Simulation summary

Q: What does HSE06 give for MgCdS2 (space group P3m1, trigonal) (uniaxial strain ε = -3% along [1-100])?
A: The calculated smallest direct gap is 2.776 eV.

Q: What does HSE06 give for Ag2HSeI (space group P21/m)?
A: The calculated smallest direct gap is 1.593 eV.

Q: What does evGW@r2SCAN give for Pb3Sc4O9 (space group R-3)?
A: The calculated smallest direct gap is 3.320 eV.

Q: What does DD-RSH-CAM+SOC give for Bi3InS6 (space group R3m, rhombohedral) (+4.5% (0001) biaxial strain, out-of-plane dimension fixed)?
A: The calculated smallest direct gap is 0.933 eV.

Task: estimate the HSE06 result for InGaPAs (space group R3m, rhombohedral) (-4.5% (0001) biaxial strain, out-of-plane dimension fixed).
Answer: calculated smallest direct gap 1.119 eV, strain energy 57.62 meV/atom and avg. in-plane stress (+ = tension) -9.281 GPa

Q: What does M08-HX give for Hf2SnS6 (space group P-3m1, trigonal) (at 1.5 GPa)?
A: The calculated smallest direct gap is 5.007 eV.

Q: What does PBE0 give for InGaB3P5 (space group Cm)?
A: The calculated smallest direct gap is 1.800 eV.

Task: estimate the HSEsol result for hexagonal perovskite Ba5Ta4O15.
Answer: calculated smallest direct gap 4.464 eV

Q: What does HSE06 give for CsRbOsO2F4 (space group Cm, monoclinic) ((001) in-plane biaxial strain of -3%)?
A: The calculated smallest direct gap is 3.152 eV.

Q: What does LAK give for Mg3ZnO4 (space group P3m1, trigonal) ((0001) in-plane biaxial strain of +0.75%)?
A: The calculated smallest direct gap is 2.864 eV.

Q: What does DSH give for Na6OTe2 (space group P-3m1, trigonal)?
A: The calculated smallest direct gap is 3.225 eV.

Task: estimate the r2SCAN result for Ge5SSe2Te2 (space group Cm, monoclinic).
Answer: calculated smallest direct gap 0.677 eV

Task: estimate the HSEsol result for NaF2 (space group C2/m).
Answer: calculated smallest direct gap 2.292 eV

Q: What does LAK give for Ba2PtH4 (space group I4/mmm) (on the lattice of Sr2PtH4)?
A: The calculated smallest direct gap is 2.378 eV.

Task: estimate the LDA result for RbAgGaF5 (space group Pmmm, orthorhombic).
Answer: calculated smallest direct gap 2.752 eV

Q: What does HSE06 give for Cd3Hg3S4Se2 (space group P3m1, trigonal)?
A: The calculated smallest direct gap is 0.583 eV and the hole conductivity effective mass (directional harmonic mean) is 0.231 m_e.

Task: estimate the HSE06 result for HfSnGe2O8 (space group Cmmm, orthorhombic).
Answer: calculated smallest direct gap 3.700 eV

Q: What does B1WC give for Ga3NP2 (space group Imm2, orthorhombic) ((001) in-plane biaxial strain of +0.8%)?
A: The calculated smallest direct gap is 1.216 eV.

Task: estimate the HISS result for barium titanium selenide (space group P4mm, tetragonal) (remark: doubtful).
Answer: calculated smallest direct gap 1.187 eV
In the lab, BaTiSe3 (P31c) shows a band gap of 0.2 eV (lowest absorption edge in polarised infrared transmission).

Task: estimate the SCAN result for Y2ScInN4 (space group Cmmm) (at 7.5 GPa).
Answer: calculated smallest direct gap 1.243 eV

Q: What does DD-PBE0 give for MgCdO2 (space group R-3m, rhombohedral)?
A: The calculated smallest direct gap is 3.726 eV.

Q: What does HSE06 give for beryllia (space group P4_2/mnm, tetragonal) ((100) in-plane biaxial strain of +2.4%)?
A: The calculated smallest direct gap is 8.707 eV.
In experiments on unstrained BeO (wurtzite, P63mc), the band gap is 10.6 eV.

Q: What does r2SCAN+D3(BJ) give for LiScBr4 (space group P2/m)?
A: The calculated smallest direct gap is 2.677 eV.

Q: What does WC give for In3AlSb4 (space group Pm) (remark: doubtful: the gap is so narrow that the bands may be crossed or inverted)?
A: The calculated smallest direct gap is 0.059 eV.